{"formula": "Mo₂WHfTe₈", "sg": "C2", "xc": "rVV10", "atomic volume [Å^3/atom]": 27.6}
{"formula": "Ta₈Si₃C", "sg": "P422", "xc": "r²SCAN", "atomic volume [Å^3/atom]": 15.3}
{"formula": "Zr2N2Te", "sg": "P63/mmc", "case": "at 15 GPa", "xc": "r2SCAN-L", "atomic volume [Å^3/atom]": 15.3}
{"formula": "ordered Ge₀.₆₂₅Si₀.₃₇₅", "sg": "Pm", "case": "+2.4% biaxial strain in the (001) plane", "xc": "r2SCAN+rVV10", "atomic volume [Å^3/atom]": 22.3}
{"formula": "VGa₃InSb₅", "sg": "R3m", "xc": "PBEsol", "atomic volume [Å^3/atom]": 29.7}
{"formula": "ordered Hf₀.₅Ti₀.₅Ge₂", "sg": "Amm2", "case": "+2.4% biaxial strain in the (001) plane", "xc": "PBEsol", "atomic volume [Å^3/atom]": 17.0}
{"formula": "Al₃MgBa", "sg": "I4̄m2", "xc": "MS-PBEl", "atomic volume [Å^3/atom]": 25.4}
{"formula": "ordered TiVGe₀.₅Si₀.₅", "sg": "P4mm", "xc": "HSE06", "atomic volume [Å^3/atom]": 14.5}
{"formula": "SnInZn", "sg": "P4/nmm", "xc": "r2SCAN-L", "atomic volume [Å^3/atom]": 24.7}
{"formula": "BeRbBr₂Cl", "sg": "Cmc2₁", "xc": "PET-OMat-S (machine-learned potential)", "remark": "doubtful: it relaxed to a cell whose proportions differ from the given one's by over 8%", "atomic volume [Å^3/atom]": 33.7}
{"formula": "SnCdPb₂Te₄", "sg": "P4mm", "case": "-0.8% biaxial strain in the (110) plane", "xc": "HSE06", "atomic volume [Å^3/atom]": 32.0}
{"formula": "SnCdPAs", "sg": "I2₁2₁2₁", "xc": "r²SCAN", "atomic volume [Å^3/atom]": 26.9}
{"formula": "ordered Sn₀.₅Si₀.₅O₂", "sg": "I4̄", "case": "+4.5% biaxial strain in the (001) plane", "xc": "GAM", "atomic volume [Å^3/atom]": 19.2}
{"formula": "SnHfSSe₃", "sg": "P3m1", "case": "at 2 GPa", "xc": "HSE06+D3", "atomic volume [Å^3/atom]": 23.5}
{"formula": "MoV₂Ti", "sg": "Fm3̄m", "xc": "r2SCAN+rVV10", "atomic volume [Å^3/atom]": 14.6}
{"formula": "Cu₃Ba₂Se₅", "sg": "Cmmm", "xc": "MACE-MPA-0 (machine-learned potential)", "atomic volume [Å^3/atom]": 27.9}
{"formula": "YPt6B2", "sg": "P6/mmm", "xc": "SevenNet-0 (machine-learned potential)", "atomic volume [Å^3/atom]": 16.9}
{"formula": "In2Al2P3As", "sg": "Pmm2", "xc": "PBEsol", "atomic volume [Å^3/atom]": 23.4}
{"formula": "ordered Zr₀.₅Ti₀.₅VN₂", "sg": "Pmmm", "xc": "r²SCAN", "atomic volume [Å^3/atom]": 9.8}
{"formula": "Ag₄LiF₅", "sg": "I4/m", "xc": "vdW-DF-cx", "atomic volume [Å^3/atom]": 12.5}
{"formula": "CuIr3", "sg": "Cmmm", "xc": "r2SCAN+rVV10", "atomic volume [Å^3/atom]": 13.6}
{"formula": "ZnPd₆Ta", "sg": "P4/mmm", "xc": "r²SCAN", "atomic volume [Å^3/atom]": 14.9}
{"formula": "ZnNiTi₄", "sg": "P4/mmm", "xc": "r²SCAN", "atomic volume [Å^3/atom]": 15.3}
{"formula": "Al₂CoRu", "sg": "Fm3̄m", "xc": "PET-OMAD-S (machine-learned potential)", "atomic volume [Å^3/atom]": 12.2}
{"formula": "SnHgK₂Se₄", "sg": "I4̄2m", "xc": "r2SCAN+SOC", "atomic volume [Å^3/atom]": 29.0, "lab value": "volume = 28.27 Å³/atom (diffraction)"}
{"formula": "AuPS₂", "sg": "Pm", "case": "-1% biaxial strain in the (100) plane", "xc": "rev-vdW-DF2", "atomic volume [Å^3/atom]": 21.9}
{"formula": "SnGe5Se5Te", "sg": "P3m1", "case": "at 0.5 GPa", "xc": "HSE06", "atomic volume [Å^3/atom]": 24.4}
{"formula": "Ag₂MgSiSe₄", "sg": "I4̄2m", "case": "+1.5% uniaxial strain along [001]", "xc": "PET-MAD-S 1.6 (machine-learned potential)", "atomic volume [Å^3/atom]": 25.2}
{"formula": "titanium monoselenide", "sg": "P6₃/mmc", "xc": "optB86b-vdW", "atomic volume [Å^3/atom]": 17.0, "lab value": "volume = 17.06 Å³/atom (diffraction)"}
{"formula": "Zr4CuZn", "sg": "P4/mmm", "xc": "PBEsol", "atomic volume [Å^3/atom]": 19.2}
{"formula": "Mo2NiRh", "sg": "Pmm2", "xc": "r²SCAN", "atomic volume [Å^3/atom]": 13.8}
{"formula": "Ga₃Rh₂CuSc₃", "sg": "P6̄2m", "xc": "r²SCAN", "atomic volume [Å^3/atom]": 16.4}